When orthorhombic Sn₂GeSiO₈ [Cmm2] is calculated with PBE0, the calculated minimum direct band gap is 4.092 eV.
We ran SevenNet-0 (machine-learned potential) on WZrSi2 [Pmc21] and found that its volume is 16.1 Å³ per atom.
We ran vdW-DF-cx on orthorhombic Zn₂SSe [Pmn2₁] ((010) in-plane biaxial strain of -0.8%) and found that its volume is 21.5 Å³ per atom.
When cubic TiMg₄SiO₈ [F-43m] is calculated with MACE-MPA-0+D3(BJ) (machine-learned potential), the VRH shear modulus G is 94.44 GPa, the polycrystalline Young's modulus (Hill) is 238.7 GPa, the C11 is 282.4 GPa, the C12 is 111.3 GPa, the C44 is 100.9 GPa and the ν_H is 0.264.
We ran DFT (LDA) on trigonal ZnMgO₂ [P3m1] (P3m1 configuration, 17% heteroatomic pairs) and found that its ΔH_f is -2.36 eV atom⁻¹.
When tetragonal Zn₂SnMgO₄ [P-42m] (+1.6% axial strain in the [001] direction) is calculated with MACE-MPA-0+D3(BJ) (machine-learned potential), the volume is 13.7 Å³ per atom.
When orthorhombic Mo₂WTaN₄ [Pmm2] is calculated with DFT-PBE, the volume is 10.4 Å³ per atom.
We ran rVV10 on MoO₃-II (+1.6% axial strain in the [010] direction) and found that its lattice parameter along the a axis is 3.929 Å, its lattice constant b is 3.775 Å, its cell parameter along the c axis is 7.166 Å, its density ρ is 4.627 g/cc, its average nearest-neighbor distance is 1.782 Å and its shortest bond length from Mo to its first coordination sphere is 1.692 Å. In experiments on MoO3 (P21/m), a = 3.954, b = 3.687, c = 7.095 Å (on the paper's own axes). In experiments on unstrained MoO3 (orthorhombic, Pnma), the density is 4.692 g/cm³.
When Cs3CoBr5 [I4/mcm] (spins alternating (101) planes) is calculated with DFT-PBE, the magnetization M is 0.00 μB per atom.
When trigonal Sr₃GeSe [P3m1] is calculated with DFT-PBE (remark: doubtful: the gap is so narrow that the bands may be inverted), the directionally averaged hole effective mass (harmonic mean) is 0.549 m₀.
When TiMo [Cmmm] (+1% uniaxial strain along [001]) is calculated with DFT (LDA), the lattice parameter along the a axis is 3.096 Å, the lattice constant b is 4.579 Å, the cell parameter along the c axis is 4.245 Å, the density ρ is 7.936 g/cc, the average nearest-neighbor distance is 2.627 Å and the shortest bond length from Ti to its first coordination sphere is 2.627 Å.
We ran r²SCAN+rVV10 on W3MoS8 [P-6m2] and found that its volume is 18.1 Å³ per atom.